Calculated properties

[MACE-MPA-0 (machine-learned potential)] Ba2ZrNbO6 (space group P4/mmm), +2% uniaxial strain along [100]: atomic volume = 15 Å³/atom
[PBEsol] monoclinic HfO2: atomic volume = 11 Å³/atom; vs expt.: volume 11.53 Å³/atom (diffraction)
[LDA] Ge4SeTe3 (space group C2/m), at 8 GPa: atomic volume = 22 Å³/atom
[PBEsol] Ga6P5As (space group P3m1): atomic volume = 20 Å³/atom
[r²SCAN] BaCaF4 (space group P4/mmm), +3% biaxial strain in the (001) plane: atomic volume = 17 Å³/atom
[PBEsol] VCuI2F (space group C2/m), at 6 GPa: atomic volume = 20 Å³/atom
[PBE] ZrPd4AuZn2 (space group R-3m): atomic volume = 16 Å³/atom
[PBE] GaBiO4 (space group P3121): atomic volume = 17 Å³/atom
[PET-OMat-S (machine-learned potential)] Ti2VPtSi4 (space group Pm), at 4 GPa: atomic volume = 14 Å³/atom
[PBE] K3P (space group P63/mmc): atomic volume = 36 Å³/atom
[PET-MAD-S 1.6 (machine-learned potential)] HfTi2N3 (space group P-3m1): atomic volume = 10 Å³/atom
[vdW-DF-cx] Zn6SeTe5 (space group P3m1), -1% uniaxial strain along [1-100]: atomic volume = 27 Å³/atom
[PBE] cubic BaZrO3 (space group Pm-3m), at 4.5 GPa: atomic volume = 15 Å³/atom; vs expt.: BaZrO3 (Pm-3m) at ambient pressure: volume 14.73 Å³/atom (diffraction)
[r2SCAN+rVV10] CdCl2 (space group R-3m): atomic volume = 25 Å³/atom; vs expt.: volume 24.94 Å³/atom (diffraction)
[PBE] BaSrZrNbO6 (space group P4mm), +2.4% biaxial strain in the (100) plane: atomic volume = 15 Å³/atom
[r²SCAN] Si3GeTa2 (space group F222): atomic volume = 16 Å³/atom
[MACE-MPA-0 (machine-learned potential)] CrFeCo2N4 (space group Cm), -0.5% biaxial strain in the (001) plane: atomic volume = 9 Å³/atom
[PBEsol] δ-TaN (space group Fm-3m): atomic volume = 11 Å³/atom; vs expt.: TaN (P6/mmm): volume 11.28 Å³/atom (diffraction)
[PET-OMat-S (machine-learned potential)] SnSi2Ge3 (space group C222), +1% biaxial strain in the (001) plane: atomic volume = 25 Å³/atom
[r²SCAN] Sn3GeO8 (space group I-42m), at 5 GPa: atomic volume = 11 Å³/atom
[PBE] HfSnO4 (space group Cmmm), +3% biaxial strain in the (001) plane: atomic volume = 13 Å³/atom
[PBE] NbRh3 (space group Pm-3m), at 7.5 GPa: atomic volume = 14 Å³/atom; vs expt.: NbRh3 (Pm-3m) at ambient pressure: volume 14.34 Å³/atom (diffraction)
[SevenNet-l3i5 (machine-learned potential)] Ba2InNbO6 (space group P4/mmm): atomic volume = 15 Å³/atom
[GFN1-xTB (tight binding)] Ga2AlP3 (space group I-4m2), +1.5% biaxial strain in the (001) plane: atomic volume = 22 Å³/atom
[PBE] tetragonal CsAuCl3 perovskite (space group I4/mmm): atomic volume = 33 Å³/atom; vs expt.: volume 30.49 Å³/atom (diffraction)
[PET-OMat-S (machine-learned potential)] Ta7TiC8 (space group Pmmm), +0.8% biaxial strain in the (001) plane: atomic volume = 11 Å³/atom
[r²SCAN] Ba2FeNbO6 (space group I4/mmm): atomic volume = 13 Å³/atom
[LDA] CuGeO2 (space group C2/m), at 3 GPa: atomic volume = 10 Å³/atom
[MACE-MPA-0 (machine-learned potential)] Ga3N2P (space group P63mc), at 6 GPa: atomic volume = 14 Å³/atom
[PBEsol] In8P3As5 (space group Pm), +1% biaxial strain in the (001) plane: atomic volume = 28 Å³/atom
[PBE+U] CaFe2Al2O7 (space group R-3c): atomic volume = 17 Å³/atom
[PBE] NaSrLaTeO6 (space group F-43m): atomic volume = 14 Å³/atom